Computed values

[HSE06 hybrid DFT] Br1 F2 K3 [Immm, No. 71], (100) surface, 12.8 Å film: computed minimum direct energy gap = 4.804 eV
[PBEsol+D3(BJ)] Bi2 Ca1 S4 [R-3m, No. 166]: computed minimum direct energy gap = 1.255 eV
[vdW-DF3-opt2] SrCaHgP2 [Cmc21]: computed minimum direct energy gap = 0.459 eV
[r2SCAN meta-GGA] F1 Ga1 S1 [Pnnm, No. 58], freestanding sheet, 2 layers: computed minimum direct energy gap = 4.229 eV
[HISS] magnesium iodide (MgI2) [R-3m, No. 166], freestanding sheet, 2 layers: computed minimum direct energy gap = 5.461 eV, harmonic average of the effective mass of holes over crystal directions = 0.648 m0
[HISS] Cd3 S3 Te2 Zn2 [Cm, No. 8], (010) surface, 8.3 Å film: computed minimum direct energy gap = 3.028 eV
[r²SCAN+rVV10] Cl4 Ga1 O1 Ta1 [C2, No. 5]: computed minimum direct energy gap = 2.506 eV
[r2SCAN meta-GGA] Ba1 O3 Pd1 [C2/m, No. 12], (010) surface, 5.6 Å film: computed minimum direct energy gap = 1.892 eV
[HSEsol+SOC] BaSiF6 [R-3m], (11-20) surface, 10.8 Å film: computed minimum direct energy gap = 9.221 eV
[r2SCAN meta-GGA] HPN2 [P212121]: computed minimum direct energy gap = 5.409 eV
[r²SCAN+D3(BJ)-ATM] Al2 As6 Ga3 In1 [C2, No. 5], (100) surface, 6.1 Å film: computed minimum direct energy gap = 0.653 eV
[SCAN+rVV10] Ga1 In2 P2 Sb1 [I-4m2, No. 119], (100) surface, 10.5 Å film: computed minimum direct energy gap = 0.540 eV
[HSE06 hybrid DFT] Bi1 Cl1 O2 Pb1 [Cmcm, No. 63], (110) surface, 10.2 Å film: computed minimum direct energy gap = 3.333 eV; vs experiment: Bi1 Cl1 O2 Pb1 (Cmcm): optical gap = 2.45 eV (at an unstated temperature, by diffuse reflectance, on a powder)
[HSEsol] GaBr2, (001) film, about 10 Å thick, with I for the outermost Br: computed minimum direct energy gap = 3.646 eV
[HSE12s] HfGeO4 [I41/amd], (100) surface, 10.0 Å film: computed minimum direct energy gap = 5.508 eV
[N12-SX] Cd2 S3 Te1 Zn2 [R3m, No. 160], (11-20) surface, 8.1 Å film: computed minimum direct energy gap = 2.528 eV
[r2SCAN meta-GGA] ordered AlAs0.6Sb0.4 [Cm, No. 8], (010) surface, 6.2 Å film: computed minimum direct energy gap = 0.634 eV
[HISS+SOC] Hf1 Mg2 O4 [C2/m, No. 12]: computed minimum direct energy gap = 6.343 eV
[HSEsol] CaI2 [R-3m], sheet, 2 layers: computed minimum direct energy gap = 5.380 eV
[HSE06+D3] ReSeTe [P-1], sheet, 2 layers: computed minimum direct energy gap = 1.780 eV
[r2SCAN meta-GGA] HfTi2GeO8 [Immm]: computed minimum direct energy gap = 2.262 eV
[r2SCAN meta-GGA] Ag2 Ge1 S3 [Imm2, No. 44], (010) surface, 11.6 Å film: computed minimum direct energy gap = 0.429 eV; vs experiment: bulk Ag2 Ge1 S3 (Cmc21): smallest direct gap = 2.13 eV (powder, UV-vis diffuse reflectance)
[HSE06 hybrid DFT] Bi1 K1 Se1 Te1 [R3m, No. 160], (11-20) surface, 8.7 Å film: computed minimum direct energy gap = 2.268 eV
[HSEsol] FrLuSe2, (11-20) film, about 8 Å thick (on the ordered crystal's own axes), with Rb for the outermost Fr: computed minimum direct energy gap = 2.758 eV
[DFT (PBEsol)] HgSbTeI [Cm], (010) surface, 8.5 Å film: computed minimum direct energy gap = 0.829 eV
[optB88-vdW] ScAlN2 [P4/nmm], (101) surface, 11.5 Å film: computed minimum direct energy gap = 0.173 eV
[r²SCAN+D3(BJ)] barium sulfate (BaSO4) [Pnma, No. 62], (001) surface, 10.7 Å film: computed minimum direct energy gap = 6.151 eV
[HSE06 hybrid DFT] Al1 Cs1 Se2 [Ama2, No. 40], (110) surface, 13.8 Å film: computed minimum direct energy gap = 3.290 eV
[HSE06 hybrid DFT] Sc3InN4 [I4/mmm]: computed minimum direct energy gap = 1.800 eV
[DFT (PBEsol)] K2TlVSe4 [I-42m], (001) surface, 15.3 Å film: computed minimum direct energy gap = 0.972 eV
[r²SCAN+rVV10] cubic barium calcium tungstate, (110) surface, 5.9 Å film: computed minimum direct energy gap = 3.042 eV; vs experiment: bulk Ba2CaWO6 (I4/m): optical gap = 3.6 eV (at room temperature, from the onset of optical absorption)
[HISS] Cd1 Se3 Zn2 [Cc, No. 9], (010) surface, 6.1 Å film: computed minimum direct energy gap = 3.016 eV